First-principles data

Task: estimate the AM05 result for Sr2Ca2Bi2S in I4/mmm.
Answer: elastic Debye temperature 225.6 K

Q: What does TASK give for CaCuGaPd in R3m?
A: The density of states within about 0.2 eV of the Fermi level is 0.400 states/eV per atom and the mean Fermi velocity is 8.297 10⁵ m/s.

Q: What does HSE06 give for Sr3Zn4 in Immm (remark: without LO-TO splitting)?
A: The highest zone-center phonon frequency is 150 cm⁻¹.

Task: estimate the WC result for C5Ta2V2W in P3m1.
Answer: calculated band gap 0.00 eV

Task: estimate the rev-vdW-DF2 result for ordered Hf1.5Zr0.5Sn in P-4m2 (-1.5% biaxial strain parallel to (001)).
Answer: density of states within about 0.2 eV of the Fermi level 0.672 states/eV per atom, energy relative to the unstrained cell 4.429 meV/atom and mean in-plane stress, positive in tension -2.035 GPa

Q: What does PBEsol+D3 give for Na2S4SnSr in I-42m?
A: The calculated band gap is 1.96 eV.
Experiment gives Na2S4SnSr (R3c) a band gap of 3.12 eV (powder, optical absorption edge).

Q: What does AM05+U give for Au5Sc in F-43m?
A: The volume is 18.2 Å³ per atom.

Task: estimate the PBEsol result for GeMg2P4Pb in I-4.
Answer: volume 24.0 Å³ per atom

Task: estimate the GW (G₀W₀@r²SCAN) result for HgSe2TeZn2 in Imm2.
Answer: calculated band gap 0.88 eV

Q: What does rMS-RPBEl give for Au2Cu2In in C2/m?
A: The volume is 15.7 Å³ per atom.

Q: What does r2SCAN give for Au3Cs3F3KRb2 in Cm?
A: The mean electron effective mass is 0.50 electron masses.

Q: What does SG4 give for LiTe2Y in P-3m1?
A: The calculated band gap is 0.65 eV.

Task: estimate the MACE-MPA-0 (machine-learned potential) result for CuTe4V2 in C2/m.
Answer: bulk modulus 48 GPa

Task: estimate the WC result for Al3Cu2PdScZr2 in Amm2.
Answer: formation energy -0.59 eV per atom

Task: estimate the DD-r²SCANH result for columbite O2Ti (-0.5% biaxial strain parallel to (001)).
Answer: calculated smallest direct gap 4.392 eV
Measurements on unstrained O2Ti (anatase, I41/amd) find a smallest direct gap of 3.98 eV (experiment quoted from earlier work).

Q: What does PBEsol give for CsN3 in R-3m?
A: The bulk modulus is 14 GPa.
Measurements on CsN3 (I4/mcm) find a bulk modulus of 18 GPa (powder, 295 K, synchrotron XRD in a diamond anvil cell).